DFT-r2SCAN run on ordered Sc0.75Al0.25N in Cmmm, no. 65 finished: formation energy = -1.9 eV per atom
DFT-r2SCAN run on KGdSiS4 in P2_1, no. 4 finished: formation energy = -1.6 eV per atom
DFT-r2SCAN run on PaAl3 in P6_3/mmc, no. 194 finished: formation energy = -0.3 eV per atom
DFT-r2SCAN run on Rb2Ba(O2)2 in I-42d, no. 122 finished: formation energy = -1.5 eV per atom
r²SCAN+U run on nickel orthotellurate in R3, no. 146 finished: formation energy = -1.3 eV per atom; vs observed: formation enthalpy -1265 kJ/mol, or -1.311 eV/atom (powder, 298 K, transpiration vapour pressure)
DFT-r2SCAN run on CaMgMn2Ge2 in P4mm, no. 99 finished: formation energy = -0.4 eV per atom
DFT-r2SCAN run on magnesium aluminate in Pmma, no. 51 finished: formation energy = -3.2 eV per atom; vs observed: MgAl2O4 (cubic, Fd-3m): formation enthalpy -2312.9 kJ/mol (298 K)
DFT-r2SCAN run on Ba2Pd2Pb in P4/mbm, no. 127 finished: formation energy = -0.6 eV per atom